First-principles data

| formula | space group | system | method | atomic volume [Å³/atom] | observed |
|---|---|---|---|---|---|
| CaGa2 | P6/mmm | started as P6/mmm | GGA-PBEsol | 21.2 | - |
| scheelite LaNbO4 | - | biaxial ε∥ = +1%, (001) plane | PET-OMAD-S (machine-learned potential) | 14.3 | unstrained LaNbO4 (C2/c): volume 13.85 Å³/atom (diffraction) |